rhombohedral GeTl₂Se₂O₈ in #166 | PBEsol | mean atomic volume 15.5 Å3/atom
tetragonal OF₂ in #141 | r2SCAN+D3(BJ) (remark: doubtful: two programs disagree under rVV10) | mean atomic volume 16.5 Å3/atom
hexagonal AlZn₃ in #187 | WC | mean atomic volume 14.5 Å3/atom
orthorhombic AlInO₃ in #36 | r2SCAN+D3(BJ) | mean atomic volume 12.1 Å3/atom
cubic AgPtTa₆ in #200 | mBEEF | mean atomic volume 16.9 Å3/atom
α-BeO | r2SCAN+D3(BJ)-ATM | mean atomic volume 6.8 Å3/atom [measured: volume = 6.90 Å³/atom (diffraction)]
orthorhombic CuSiSO₂ in #26, 4 GPa | HSE06+D3(BJ) (remark: doubtful: it relaxed to a cell whose proportions differ from the given one's by over 8%) | mean atomic volume 12.6 Å3/atom
tetragonal Rb₂Ca₂SbBi in #99 | SCAN | mean atomic volume 41.9 Å3/atom
CaIrNiSi2 in I-4m2 | PBEsol | mean atomic volume 15.7 Å3/atom
rhombohedral Lu₂C₃N₆ in #167, -0.8% uniaxial deformation along [11̄00] | PET-OMAD-S (machine-learned potential) | mean atomic volume 14.8 Å3/atom [measured: unstrained Lu2C3N6 (R-3c): volume = 15.13 Å³/atom (293 K, diffraction)]
rhombohedral Al₃ScN₄ in #160, (0001) biaxial strain, ε = +1.5% | r2SCAN | mean atomic volume 11.7 Å3/atom
monoclinic BiIn₂SbSe₄ in #10, (001) biaxial strain, ε = +1.6% | LDA | mean atomic volume 26.3 Å3/atom